{"compound": "moissanite-6H (carborundum)", "system": "under +0.75% shear between [11̄00] and [112̄0]", "lab value": "unstrained SiC (6H, P63mc): band gap = 2.86 eV (300 K)", "method": "optB88-vdW", "computed electronic band gap [eV]": 2.11}
{"compound": "trigonal ordered In₀.₅Sc₀.₅N", "space_group": "P3̄m1, No. 164", "system": "same cell size and shape as GaScN₂", "method": "rev-vdW-DF2", "electron band mass [m₀]": 0.24}
{"compound": "Mg3TeSe2", "space_group": "Immm", "system": "-1% biaxial strain in the (010) plane", "method": "DFT (PBEsol)", "mean atomic volume [Å3/atom]": 21.8}
{"compound": "Na4SrTe2F2", "space_group": "P4/mmm", "method": "r2SCAN+D3(BJ)", "enthalpy of formation [eV/atom]": -1.82}
{"compound": "hexagonal Ag₂PbSnO₄", "space_group": "P6̄m2, No. 187", "method": "DFT-LDA", "remark": "doubtful: it includes the strain energy of another functional's geometry", "enthalpy of formation [eV/atom]": -0.82}
{"compound": "tetragonal LuCoGa₅", "space_group": "P4/mmm, No. 123", "system": "+0.8% axial strain in the [110] direction", "lab value": "unstrained LuCoGa5 (HoCoGa5-type tetragonal, P4/mmm): a = 4.184, c = 6.718 Å (single crystal)", "method": "DFT (r2SCAN)", "length of lattice vector a [Å]": 4.158, "unit cell dimension c [Å]": 6.661, "calculated density [g/cm³]": 8.400, "mean nearest-neighbour (NN) spacing [Å]": 2.577, "smallest first-neighbour distance of gallium [Å]": 2.438, "distance from Ga to its farthest first-shell neighbor [Å]": 2.955}
{"compound": "tetragonal URhSn₅", "space_group": "P4/mmm, No. 123", "method": "DFT-LDA", "enthalpy of formation [eV/atom]": -0.17}
{"compound": "rhombohedral PbZnTe₂", "space_group": "R3m, No. 160", "method": "r2SCAN+D3(BJ)", "harmonic mean of the directional hole effective masses [m₀]": 0.403}
{"compound": "FeCo2Ni", "space_group": "I-4m2", "method": "HISS", "remark": "doubtful: the run may have ended in a false, metastable or unconverged electronic or spin state", "magnetization M [μB/atom]": 1.78}
{"compound": "tetragonal Zr₃Au₂In", "space_group": "P4/mmm, No. 123", "system": "-1% axial strain in the [001] direction", "method": "DFT-LDA", "remark": "doubtful", "strain-induced change in total energy [meV per atom]": 0.304}
{"compound": "tetragonal Sc₆CuAuAl₄", "space_group": "I4/mmm, No. 139", "method": "DFT (PBEsol)", "enthalpy of formation [eV/atom]": -0.49}
{"compound": "tetragonal YPdAs₂", "space_group": "P4/nmm, No. 129", "method": "PET-OMat-S (machine-learned potential)", "enthalpy of formation [eV/atom]": -0.88}
{"compound": "AsSb5", "space_group": "Cm", "method": "rev-vdW-DF2", "D(E) averaged from about 0.2 eV below to about 0.2 eV above E_F [states/eV per atom]": 0.140}
{"compound": "Rh5Co", "space_group": "P-3m1", "method": "vdW-DF-cx", "magnetization M [μB/atom]": 0.31}
{"compound": "SC16 gallium monoarsenide", "system": "under biaxial strain of +2.4% in the (001) plane", "lab value": "unstrained GaAs (F-43m): volume = 22.59 Å³/atom (diffraction)", "method": "hybrid DFT (HSE06)", "mean atomic volume [Å3/atom]": 21.9}
{"compound": "rhombohedral RaPtCl₆", "space_group": "R3̄m, No. 166", "method": "PET-MAD-S 1.6 (machine-learned potential)", "bulk modulus K [GPa]": 23}